Simulation summary

Calculations on CdI2-type VI2 (#164) (-1.5% [1-100] uniaxial strain) with MACE-MPA-0+D3(BJ) (machine-learned potential) yield a lowest zone-centre optic mode frequency (negative when imaginary) of 96.25 cm^-1.
With LDA, we obtain for Al2Te3 (#109) (remark: without LO-TO splitting) an ω_max(Γ) of 396 cm^-1.
With HSE06, we obtain for SrCaAuAg (#38) an electronic density of states near the Fermi level (within about 0.2 eV) of 0.494 states/eV per atom and an average electron speed at the Fermi level of 5.706 10⁵ m/s.
With PBEsol, we obtain for ordered Sn0.75Ge0.25O2 (#65) a mean atomic volume of 11.5 Å³/atom.
With HSEsol, we obtain for Sc5C3N (#186) (shear strain of +1.5% between the [0001] and [1-100] directions) a calculated minimum vertical band gap of 0.575 eV.
With r2SCAN, we obtain for Ti3Al (#139) (at the lattice parameters of Ti3In) an electronic density of states near the Fermi level (within about 0.2 eV) of 0.994 states/eV per atom, an average electron speed at the Fermi level of 2.205 10⁵ m/s, an orientationally averaged unscreened plasma frequency of 3.048 eV, an ωp (basal plane) of 3.444 eV, a direction-averaged resistivity scaling figure of merit (ρ0λ) of 15.27 10⁻¹⁶ Ω m² and a resistivity–mean free path product in the basal plane of 12.04 10⁻¹⁶ Ω m².
Calculations on CaSiSeO6 (#149) with GW (G0W0 from PBE) yield a calculated minimum vertical band gap of 6.129 eV.
Calculations on InGa4As4Sb (#8) with PBEsol yield a mean atomic volume of 24.8 Å³/atom.
Calculations on AgZn3InS5 (#1) (at a pressure of 3 GPa) with DSH yield a calculated minimum vertical band gap of 3.091 eV.
Calculations on Rb2NaRhI4Br2 (#12) with rev-vdW-DF2 yield a calculated energy gap of 1.28 eV.
With r2SCAN, we obtain for zincblende MgO (remark: without LO-TO splitting) an ω_max(Γ) of 509 cm^-1. In the lab, MgO (rocksalt, Fm-3m) shows a highest zone-centre phonon of 401 cm⁻¹ (powder, IR absorption).
With PBEsol, we obtain for SbNbO4 (#36) (biaxially strained by +1.6% in the (001) plane, cell otherwise fixed) a calculated minimum vertical band gap of 2.355 eV. Measurements on unstrained SbNbO4 (Pna21) find a band gap of 3.12 eV (powder).
Calculations on PN2Cl5 (#1) with rVV10 yield a lowest zone-centre optic mode frequency (negative when imaginary) of -50.14 cm^-1.
With rSCAN, we obtain for Ni2AuGa (P4/mmm) (remark: doubtful: the average over energy may be far from the value at the Fermi level itself, and can even change the other way) an electronic density of states near the Fermi level (within about 0.2 eV) of 0.439 states/eV per atom.
With r2SCAN, we obtain for HfRuRhAl (#216) a B0 of 217 GPa.
With r2SCAN, we obtain for GaAl6N3As4 (#160) a calculated density of 3.955 g/cc, a mean distance to the closest neighbouring atom of 2.126 Å, a unit-cell edge length a of 3.628 Å, a c of 63.34 Å and a mean bond length between the As site and its 4 nearest neighbours of 2.362 Å.
Calculations on La2B3C (#44) with MS0 yield an electronic density of states near the Fermi level (within about 0.2 eV) of 0.361 states/eV per atom.
With PET-OMat-S (machine-learned potential), we obtain for MnAl2 (#123) a frequency of the highest optical mode at Γ in the computed cell of 400.6 cm^-1.
With r2SCAN, we obtain for Ba2SnNbO6 (Fm-3m) a mean atomic volume of 14.9 Å³/atom.
With DD-RSH-CAM+SOC, we obtain for GaAsO3 (R3m) a calculated energy gap of 5.84 eV.
With r2SCAN, we obtain for MnCuN (P4/nmm) (at 12 GPa) a unit-cell edge length a of 2.817 Å, a c of 7.217 Å, a calculated density of 7.683 g/cc, a mean distance to the closest neighbouring atom of 1.970 Å and a mean bond length between the Mn site and its 5 nearest neighbours of 2.020 Å.
Calculations on ZrSb2 (I4/mcm) with LDA yield an electronic density of states near the Fermi level (within about 0.2 eV) of 0.214 states/eV per atom.
With HSE06, we obtain for CdP2 (#98) a calculated energy gap of 1.37 eV. In experiments on CdP2 (P43212), the band gap is 2.02 eV (single crystal, 293 K).
Calculations on Nb3Ru4Ir (#139) with SevenNet-0 (machine-learned potential) yield a G_VRH of 19.67 GPa, a Young's modulus E in the Hill approximation of 57.38 GPa, an elastic stiffness c11 of 245.2 GPa, an elastic stiffness c12 of 214.8 GPa, an elastic stiffness c13 of 226.0 GPa and an elastic stiffness c33 of 276.2 GPa.